Simulation summary

compound, space group, case, theory, remark, result, measured
InMg3Ge8, "R-3m, No. 166", -, WC, -, density of states N(E) averaged over approximately EF ± 0.4 eV 0.262 states/eV per atom, -
AlLiCs2H6, "P-3m1, No. 164", -, TASK, doubtful, harmonic average of the effective mass of holes over crystal directions 1.506 mₑ, -
HfCo3B, Pm-3m, -, MACE-MPA-0 (machine-learned potential), without LO-TO splitting, maximum zone-center phonon frequency (no LO-TO splitting) 631 cm⁻¹, -
gamma-InSe, "R3m, No. 160", -, HSE06+D3, -, wavenumber of the lowest-lying optical phonon at the Brillouin zone centre (negative if imaginary) 39.61 cm⁻¹, -
Au3Cu, Pm-3m, +2% biaxial strain in the (110) plane, EAM (force field), -, atomic volume 15.5 Å³ per atom, unstrained Au3Cu (Pm-3m): volume = 15.58 Å³/atom (diffraction)
Ga3GeCN3, Pm, at 4.5 GPa, HSE12, -, "computed direct gap Eg,dir 3.816 eV", -
ZrSc, Pmma, 3 + 3 superlattice, r2SCAN, doubtful, dimensionless electron–phonon coupling λel-ph 0.506; mean free path le of conduction electrons at room temperature 1.926 nm, -
ZnNaLi2F6, "Fm-3m, No. 225", -, HSE06, without LO-TO splitting, maximum zone-center phonon frequency (no LO-TO splitting) 518 cm⁻¹, -
ZnCdMgO3, "P3m1, No. 156", -0.75% uniaxial strain along [1-100], r2SCAN-L, -, atomic volume 13.3 Å³ per atom, -
Nb3ZrC3, "R3m, No. 160", at 1.5 GPa, HSE06, "doubtful: the average over energy may be far from the value at the Fermi level itself, and can even change the other way", density of states N(E) averaged over approximately EF ± 0.2 eV 0.576 states/eV per atom, -
In2Cu2NiCo3, "Fmmm, No. 69", -, r2SCAN, -, density of states N(E) averaged over approximately EF ± 0.4 eV 0.533 states/eV per atom; spin polarisation in the vicinity of the Fermi level -32.24 %; maximum zone-centre phonon frequency ω_max of the modelled cell 264.1 cm⁻¹; maximum local spin moment 1.784 μ_B, -
SrTlO6I, P312, -, r2SCAN+D3(BJ)-ATM, -, low-frequency dielectric constant 11.1, -
Bi2Sc6SbS3, "C2/m, No. 12", -, r2SCAN, -, mean Bi–neighbor distance (6 nearest neighbors) 2.951 angstrom; mean Sb–neighbor distance (6 nearest neighbors) 2.914 angstrom, -
ZnTl2F4, "I4/mmm, No. 139", -, PBEsol, -, harmonic average of the effective mass of holes over crystal directions 1.595 mₑ; elastic stiffness c11 75.94 GPa; elastic stiffness c12 31.73 GPa; elastic stiffness c13 30.75 GPa; elastic stiffness c33 60.32 GPa, -
Zr3Ca2SrN6, "C2/m, No. 12", -, MS2, doubtful: it includes the strain energy of another functional's geometry, formation energy -1.55 eV atom⁻¹, -
ordered Hf0.5Ti0.5Te2, "P2/m, No. 10", -, HSE06+D3(BJ), -, computed energy band gap 0.00 eV, -
Ni4Pt, "I4/m, No. 87", -4.5% uniaxial strain along [110], MEAM (force field), -, atomic volume 11.6 Å³ per atom, -
HfAg2LiNaS4, "P-42m, No. 111", +1% biaxial strain in the (001) plane, PBEsol, -, wavenumber of the lowest-lying optical phonon at the Brillouin zone centre (negative if imaginary) 44.28 cm⁻¹; mean high-frequency relative permittivity 4.500; direction-averaged n(0) 2.121; Δn (ne − no) -0.224, -
SrMgS2O8, P-3m1, -, PBEsol, -, wavenumber of the lowest-lying optical phonon at the Brillouin zone centre (negative if imaginary) -59.42 cm⁻¹; mean high-frequency relative permittivity 2.566; direction-averaged n(0) 1.602; Δn (ne − no) -0.032, -
AlAgSiTe2Se2, "C2, No. 5", -, PET-OMAD-S (machine-learned potential), -, isotropic aggregate VS 1.944 km s⁻¹; Debye temperature derived from elastic moduli 215.0 K, -
KRbSb2S4, "C2, No. 5", -, r2SCAN, -, wavenumber of the lowest-lying optical phonon at the Brillouin zone centre (negative if imaginary) 39.81 cm⁻¹, -
TaNbN, P-3m1, -, LAK, -, atomic volume 14.0 Å³ per atom, -
CdSiP2, "I-42d, No. 122", -, PET-OMAD-S (machine-learned potential), without LO-TO splitting, maximum zone-center phonon frequency (no LO-TO splitting) 472 cm⁻¹, -
AlIn6P7, "I-4m2, No. 119", -, PBEsol, without LO-TO splitting, maximum zone-center phonon frequency (no LO-TO splitting) 405 cm⁻¹, -
BiScAs2O8, "Pnc2, No. 30", -, LDA, -, harmonic average of the effective mass of holes over crystal directions 0.893 mₑ, -
RbLi2Sb, R-3m, -, HSE12, -, wavenumber of the lowest-lying optical phonon at the Brillouin zone centre (negative if imaginary) 41.45 cm⁻¹, -
AlYC, "Cmcm, No. 63", -, r2SCAN, -, dimensionless electron–phonon coupling λel-ph 0.177; mean free path le of conduction electrons at room temperature 20.26 nm, -
CuRu2W, "Fm-3m, No. 225", -, HSE06, doubtful: it includes the strain energy of another functional's geometry, formation energy 0.03 eV atom⁻¹, -
NiIrSr2, "R3m, No. 160", -, rVV10, -, formation energy -0.23 eV atom⁻¹, -
Sc3FeO, Pm-3m, -, r2SCAN, -, density of states N(E) averaged over approximately EF ± 0.2 eV 0.944 states/eV per atom; spin polarisation in the vicinity of the Fermi level 40.80 %; maximum local spin moment 2.878 μ_B, -
BeCd3SeTe3, "Pmm2, No. 25", -, r2SCAN, -, atomic volume 30.2 Å³ per atom, -
BaSr2CaSe4, Cmmm, -, r2SCAN, -, unit cell dimension a 8.896 angstrom; cell parameter along the b axis 12.57 angstrom; unit-cell parameter c 4.439 angstrom; calculated density 4.473 g cm⁻³; mean distance to the closest neighbouring atom 3.087 angstrom; minimum distance from Sr to its nearest neighbors 3.144 angstrom, -